With SevenNet-l3i5 (machine-learned potential), we obtain for Cu5Nb3 (P4/mmm) (remark: doubtful: it relaxed to a cell whose proportions differ from the given one's by over 8%) a mean atomic volume of 14.4 Å^3/atom.

With GGA-PBEsol, we obtain for AgLiNa2O2 (I4/mmm) (remark: doubtful) a hole conductivity effective mass (directional harmonic mean) of 2.063 m0.

Calculations on PdO2F (C2221) (-1.5% biaxial strain in the (010) plane) with HSE06 hybrid DFT yield a calculated energy band gap of 0.00 eV.

With MACE-MPA-0 (machine-learned potential), we obtain for AuAlTeSe (P4mm) (at 2 GPa) a mean atomic volume of 22.5 Å^3/atom.

With HSE06 hybrid DFT, we obtain for ordered Ga0.375Al0.625P0.125As0.875 (Pm) (at the lattice parameters of In3Al5PAs7) a calculated smallest direct gap of 1.532 eV and an optical transition energy (median) of 4.801 eV.

Calculations on H16Na2O12S (P-1) (+2.25% (001) biaxial strain) with PET-OMat-S+D3(BJ) (machine-learned potential) yield a mean atomic volume of 8.7 Å^3/atom. In the lab, unstrained H16Na2O12S (P-1) shows a volume of 8.45 Å³/atom (293 K, diffraction).

With r2SCAN meta-GGA, we obtain for ordered chalcopyrite zinc tin diphosphide (+1% (001) biaxial strain) a mean atomic volume of 22.8 Å^3/atom.

Calculations on ordered Y2Se0.5Te2.5 (C2/m) with MACE-MPA-0 (machine-learned potential) yield a polycrystalline shear modulus in the Voigt-Reuss-Hill approximation of 18.33 GPa, a VRH Young's modulus of 45.38 GPa, a Poisson's ratio (Voigt–Reuss–Hill average) of 0.238, an aggregate compressional wave velocity V_P of 3.213 km s⁻¹, a transverse acoustic velocity v_T in polycrystalline form of 1.884 km s⁻¹ and a Θ_D (elastic) of 191.1 K.

Calculations on SSe5Sn2Ti (P3m1) with r2SCAN+rVV10 yield a second-order elastic constant C13 of 11.51 GPa, a second-order elastic constant C33 of 31.18 GPa, a second-order elastic constant C44 of 8.68 GPa and a Poisson's ratio (Voigt–Reuss–Hill average) of 0.247.

With BEEF-vdW, we obtain for Ru7Co (R-3m) (remark: doubtful) a mean atomic volume of 14.0 Å^3/atom.

With r2SCAN meta-GGA, we obtain for PdAu4Ag3 (I4/mmm) (-1.2% biaxial strain in the (001) plane) a density of states within about 0.2 eV of the Fermi energy of 0.296 states/eV per atom, a strain-induced change in total energy of 1.317 meV/atom and a mean in-plane stress σ_∥ (positive = tensile) of -0.919 GPa.

With DFT-LDA, we obtain for Al2CuNi (P4/mmm) a mean atomic volume of 11.9 Å^3/atom.

With r2SCAN meta-GGA, we obtain for FeGaPt2 (I4/mmm) (remark: doubtful: it includes the strain energy of another functional's geometry) a ΔE_f of -0.47 eV per atom.

Calculations on AgRu (P4/mmm) with MS2 (remark: doubtful) yield a ΔE_f of 0.67 eV per atom.

With GGA-PBEsol, we obtain for Zn3STe2 (Imm2) an electron effective mass of 0.11 m0.

With N12, we obtain for Ge2MoSi4Ta2 (C2) (at 6 gigapascals) a density of states within about 0.2 eV of the Fermi energy of 0.318 states/eV per atom.